Calculated properties

* K2PdS2 (space group Pbam): r²SCAN cell volume per atom 24.4 Å³ per atom
* Te$_{3}$V (space group Cmcm), at 1 GPa: rev-vdW-DF2 cell volume per atom 24.2 Å³ per atom
* Br$_{6}$Ni$_{2}$Zn (space group P$\bar{3}$1m): r2SCAN+rVV10 cell volume per atom 23.9 Å³ per atom
* Ag$_{6}$Co$_{3}$Cu$_{6}$Ru (space group Pm), -0.5% uniaxial strain along [100]: r²SCAN (remark: doubtful) cell volume per atom 13.8 Å³ per atom
* HfN (space group P6$_{3}$/mmc): PET-OMAD-S (machine-learned potential) cell volume per atom 11.3 Å³ per atom [observed: HfN (Fm-3m): volume = 11.53 Å³/atom (diffraction)]
* ordered Cd$_{0.25}$Zn$_{0.75}$Se$_{0.5}$Te$_{0.5}$ (space group Pmm2): r²SCAN cell volume per atom 26.9 Å³ per atom
* InLi$_{2}$NaRb$_{4}$Te$_{4}$ (space group I$\bar{4}$2m): GGA-PBEsol cell volume per atom 35.4 Å³ per atom
* SnSi3 (space group P-4m2): GFN1-xTB (tight binding) cell volume per atom 24.1 Å³ per atom
* Pb$_{2}$Se$_{3}$SiTe (space group P2$_{1}$/m): PET-MAD-S 1.6 (machine-learned potential) cell volume per atom 30.1 Å³ per atom
* AlMn (space group Pm$\bar{3}$m), -0.75% uniaxial strain along [111]: r²SCAN (remark: doubtful) cell volume per atom 13.8 Å³ per atom
* Ag$_{6}$AuCuSc$_{4}$ (space group I4mm): r2SCAN+rVV10+SOC cell volume per atom 17.8 Å³ per atom
* Fe$_{5}$Si (space group P$\bar{3}$m1): r²SCAN cell volume per atom 11.5 Å³ per atom
* Ti3VN4 (space group Cmmm), -0.75% biaxial strain in the (001) plane: GGA-PBEsol cell volume per atom 9.0 Å³ per atom
* Ag$_{2}$S$_{3}$Si (space group Cc): GGA-PBEsol cell volume per atom 20.4 Å³ per atom
* C13H16Ru (space group P-1), at 4 GPa: rev-vdW-DF2 cell volume per atom 7.1 Å³ per atom [observed: C13H16Ru (P-1) at ambient pressure: volume = 8.54 Å³/atom (100 K, diffraction)]
* Hf$_{3}$OSi (space group Cmcm), at 3 GPa: GGA-PBEsol cell volume per atom 15.2 Å³ per atom
* VWMnGe (space group F-43m): SOGGA (remark: not the ground state; doubtful) cell volume per atom 13.1 Å³ per atom
* C$_{3}$CoNP$_{2}$Sr$_{3}$ (space group Pm): HSE cell volume per atom 21.0 Å³ per atom
* Ag$_{3}$BiO$_{4}$ (space group I$\bar{4}$2m): MS1 cell volume per atom 17.6 Å³ per atom
* ordered CaPb$_{2}$Se$_{1.5}$S$_{1.5}$ (space group P2/m): GGA-PBEsol cell volume per atom 26.2 Å³ per atom
* InAl4BP6 (space group Cm): GGA-PBEsol cell volume per atom 19.6 Å³ per atom
* Te (space group R-3): PET-OMAD-S (machine-learned potential) cell volume per atom 32.9 Å³ per atom [observed: Te (P3121): volume = 34.00 Å³/atom (diffraction)]
* N$_{4}$Ti$_{3}$Y (space group P6$_{3}$/mmc): GFN1-xTB (tight binding) cell volume per atom 9.9 Å³ per atom
* Pb$_{2}$S$_{3}$Sn (space group I4/mmm): MACE-MPA-0 (machine-learned potential) cell volume per atom 26.5 Å³ per atom